{"formula": "WVS4", "sg": "P-3m1", "case": "+1% biaxial strain in the (0001) plane", "xc": "PBE+D3(BJ)", "unit-cell parameter a [Å]": 3.178, "c [Å]": 23.60, "density ρ [g cm⁻³]": 5.842, "mean nearest-neighbour distance [Å]": 2.381, "shortest center-to-vertex distance in the S coordination polyhedron [Å]": 2.348, "longest S–X distance (X = first-shell neighbor) [Å]": 2.412}
{"formula": "AlInN2", "sg": "P3m1, trigonal", "xc": "PET-MAD-S 1.6 (machine-learned potential)", "atomic volume [Å^3/atom]": 12.9}
{"formula": "TiTaO4", "sg": "Cmmm, orthorhombic", "xc": "CHGNet 0.3.0 (machine-learned potential)", "atomic volume [Å^3/atom]": 11.5}
{"formula": "hexagonal close-packed elemental lithium", "observed": "volume 21.34 Å³/atom (78 K, diffraction)", "xc": "BLYP", "atomic volume [Å^3/atom]": 19.6}
{"formula": "Ag4In", "sg": "Ccce, orthorhombic", "xc": "TPSS", "N(E) within ~0.2 eV of EF [states/eV per atom]": 0.277}
{"formula": "anti-Ruddlesden-Popper Sr4P2O", "sg": "I4/mmm", "xc": "PBE", "Voigt–Reuss–Hill shear modulus [GPa]": 33.41, "VRH Young's modulus [GPa]": 82.03, "C11 [GPa]": 111.0, "C12 [GPa]": 16.63, "C13 [GPa]": 24.83}
{"formula": "Cu2CoAl", "sg": "P-3m1, trigonal", "case": "+1.5% uniaxial strain along [0001]", "xc": "PBE", "unit-cell parameter a [Å]": 2.622, "c [Å]": 8.497, "density ρ [g cm⁻³]": 6.992, "mean nearest-neighbour distance [Å]": 2.594, "shortest center-to-vertex distance in the Co coordination polyhedron [Å]": 2.584, "longest Co–X distance (X = first-shell neighbor) [Å]": 2.622}
{"formula": "BaAg2ZrTe4", "sg": "Cmm2", "case": "at 4 GPa", "xc": "PET-OMat-S (machine-learned potential)", "atomic volume [Å^3/atom]": 30.8}
{"formula": "calcium iridate", "sg": "Cmcm, orthorhombic", "case": "-1% biaxial strain in the (001) plane", "xc": "PBE", "DOS spin polarization near EF [%]": -23.65, "max. atomic spin moment ms [Bohr magnetons]": 0.351, "ΔE vs. the undeformed cell [meV per atom]": 2.607, "average in-plane stress (tensile positive) [GPa]": -3.429}
{"formula": "HfMn6Ge4Si2", "sg": "P6/mmm, hexagonal", "xc": "PBE", "max. atomic spin moment ms [Bohr magnetons]": 2.000}
{"formula": "LaYCu2Sb4", "sg": "P4mm, tetragonal", "xc": "r2SCAN", "N(E) within ~0.2 eV of EF [states/eV per atom]": 0.282}
{"formula": "WMnB8", "sg": "P2/m", "xc": "PBE", "N(E) within ~0.2 eV of EF [states/eV per atom]": 0.134, "DOS spin polarization near EF [%]": 14.20, "max. atomic spin moment ms [Bohr magnetons]": 0.675}
{"formula": "NiNbS4", "sg": "P-6m2, hexagonal", "case": "+1.2% biaxial strain in the (0001) plane", "xc": "vdW-DF-cx", "atomic volume [Å^3/atom]": 18.1}
{"formula": "IrRhAg6", "sg": "P-6m2", "xc": "vdW-DF2", "N(E) within ~0.2 eV of EF [states/eV per atom]": 0.821}
{"formula": "Ga2SiO5", "sg": "Pnnm, orthorhombic", "case": "+1% biaxial strain in the (010) plane, other dimensions held", "xc": "PBE", "conduction-band effective mass [m₀]": 0.34}
{"formula": "SnGe4Si", "sg": "Imm2", "case": "-1% biaxial strain in the (001) plane", "xc": "GFN1-xTB (tight binding)", "atomic volume [Å^3/atom]": 25.0}
{"formula": "wurtzite ZnS", "sg": "P63mc", "xc": "revPBE+D3", "frequency of the lowest Γ-point optical mode (negative values denote imaginary frequencies) [1/cm]": 53.84}
{"formula": "zirconium silicon sulfide", "sg": "P4/nmm, tetragonal", "case": "+0.8% uniaxial strain along [100]", "xc": "PBE", "ΔE vs. the undeformed cell [meV per atom]": 0.697, "σ (uniaxial, tension positive) [GPa]": 1.702}
{"formula": "strontium nitride chloride", "sg": "R-3m, rhombohedral", "case": "+2% biaxial strain in the (0001) plane, other dimensions held", "xc": "PBEsol", "calculated minimum direct band gap [eV]": 1.840}
{"formula": "barium nickel tungstate", "sg": "Fm-3m, cubic", "case": "+2.25% shear strain between [110] and [001]", "xc": "MACE-MPA-0 (machine-learned potential)", "ΔE vs. the undeformed cell [meV per atom]": 1.791, "shear stress τ [GPa]": 1.849}
{"formula": "YInN2", "sg": "C2/m", "xc": "PET-OMAD-S (machine-learned potential)", "atomic volume [Å^3/atom]": 13.5}
{"formula": "SbNbO4", "sg": "Cmmm", "xc": "r2SCAN", "remark": "doubtful: it includes the strain energy of another functional's geometry", "formation energy [eV/atom]": -2.05}
{"formula": "KFeSSe", "sg": "Cc, monoclinic", "xc": "PBEsol", "remark": "not the ground state", "formation energy [eV/atom]": -0.75}
{"formula": "GaAlP2", "sg": "P-4m2, tetragonal", "xc": "PBE", "atomic volume [Å^3/atom]": 20.9}